Simulation summary

AlRh3Ir8V12O48 (space group No. 12) by r2SCAN+U => net magnetic moment μ 0.0 μ_B/atom
Ni3ZnAlGe5 (space group No. 71) by PBEsol => crystal density 7.17 g cm⁻³, energy relative to competing phases 62 meV per atom, Fermi-level density of states 0.34 per eV per atom
Ni2RhIr2 (space group C2/m) by r2SCAN+rVV10 => mean atomic volume 13 Å³/atom
ZnBe4Te5 (space group No. 119), temperature: 300 by r²SCAN => lattice contribution to the thermal conductivity at 300 K, maximized over direction (Boltzmann equation, r2SCAN functional) 29.23 W/m·K, isotopically pure average lattice thermal conductivity at 300 K (r2SCAN, BTE) 29.14 W/m·K, proportion of heat-carrying phonon scattering due to four-phonon interactions in an r2SCAN BTE calculation at 300 K 8.7 %, phonon mean free path at 50% cumulative lattice thermal conductivity at 300 K (BTE, r2SCAN) 99.7 nm, κ_lat along the a axis at 300 K from the phonon Boltzmann equation in r2SCAN 29.23 W/m·K, b-axis κl at T = 300 K obtained by solving the BTE with the r²SCAN functional 29.23 W/m·K
TaFe2Ru9Ga6 (space group P-31m), (0001) surface by r²SCAN => surface energy per unit area 2.3 J m-2
PrRh2SbN (space group Cmcm) by r²SCAN => E_form -0.8 eV per atom
ReTcB4 (space group Pmma) by r²SCAN => shear modulus G 278 GPa, elastic modulus (E) 654 GPa
MgCo2V2O8 (space group No. 12) by r2SCAN+U => calculated direct gap Eg^dir 2.81 eV
ordered Zr0.5Ti0.5O2 (space group No. 13) by HSE06 => calculated band-gap energy 4.8 eV; vs lab value: Zr0.5Ti0.5O2 (alloy, Pbcn): band gap 3.65 eV (diffuse reflectance at room temperature)
CaCuO2 (space group No. 65) by r2SCAN+U => crystal density 4.79 g cm⁻³, energy relative to competing phases 54 meV per atom
NiAlSi (space group P4/nmm) by r²SCAN => shear modulus G 60 GPa, elastic modulus (E) 159 GPa
ZnB2Se4 (space group No. 50) by r2SCAN+rVV10 => mean atomic volume 23 Å³/atom
Cs2In2Sb2I (space group Immm), (107) surface by r2SCAN+rVV10 => WF 3.5 eV
ordered Bi2Te1.5S1.5 (space group No. 160) by r2SCAN+rVV10 => E_form -0.4 eV per atom
AcI2 (space group No. 139) by rev-vdW-DF2 => net magnetic moment μ 0.0 μ_B/atom
Cu2GaAlSe4 (space group No. 17) by HISS => HISS-predicted energy gap 2.23 eV, calculated difference between the lowest direct and fundamental band gaps (E_dir − Eg) in HISS 0.00 eV; vs lab value: CuAl0.5Ga0.5Se2 (alloy): band gap 2.21 eV (single crystal, 10 K, from A exciton series, wavelength-modulated reflectivity)
Tl2InSbSe4 (space group R-3m) by HSE06 => calculated direct gap Eg^dir 0.44 eV
ZnMnO2 (space group No. 122) by r2SCAN+U => shear modulus G 32 GPa, elastic modulus (E) 89 GPa
TaNb5AlSn (space group Pmm2) by r²SCAN => net magnetic moment μ 0.0 μ_B/atom
CdSb2 (space group No. 98), temperature: 600, bands: hse06, carriers: holes, doping: 19 by strained cells' stresses (r2SCAN+rVV10) => longitudinal modulus M passed to AMSET 57 GPa
MgAl2TiN4 (space group No. 7) by r²SCAN => crystal density 3.34 g cm⁻³, cohesion energy 5.62 eV per atom
RuGaAl (space group No. 129) by r²SCAN => E_form -0.6 eV per atom
GeSbTe3 (space group No. 148), carriers: both by HSE06 => HSE06 minimum same-k energy spacing from the lowest conduction band to the next near the conduction band minimum (up to 5 eV) 0.92 eV, minimum effective mass of holes over all directions at the HSE06 level 0.56 m_0, HSE06-calculated hole mass mh along the highest-mass direction 0.64 m_0, assured HSE06 hole DOS effective mass 2.17 m_0, Nv*K* for holes (HSE06) 7.2, assured p-type complexity factor at the HSE06 level 7.2
tungsten trioxide (space group No. 143) by HSEsol => calculated band-gap energy 3.0 eV; vs lab value: WO3 (P21/c): band gap 2.7 eV
MgZr3CN3 (space group No. 221) by r2SCAN, for the best-conducting or the mean polarisation => ħω_p of the lowest plasmon (most conductive polarisation or polarisation average) 1.53 eV
Cs2Rb2KTlCd2Ga2Se8 (space group No. 4) by r²SCAN => net magnetic moment μ 0.0 μ_B/atom
Zr4WGe3 (space group P-31m) by r²SCAN => crystal density 8.49 g cm⁻³, energy relative to competing phases 83 meV per atom, cohesion energy 6.01 eV per atom, Fermi-level density of states 0.47 per eV per atom
Ca3InN (space group No. 221) by r²SCAN => calculated band-gap energy 0.0 eV
Fe2Co7Si3 (space group No. 71) by r²SCAN => mean atomic volume 11 Å³/atom
half-Heusler VCoSn by r²SCAN => calculated band-gap energy 0.9 eV
KSrPb2Hf2TiTaS12 (space group No. 6) by r²SCAN => net magnetic moment μ 0.0 μ_B/atom
L10 NiPd (space group P4/mmm) by r²SCAN => mean atomic volume 13 Å³/atom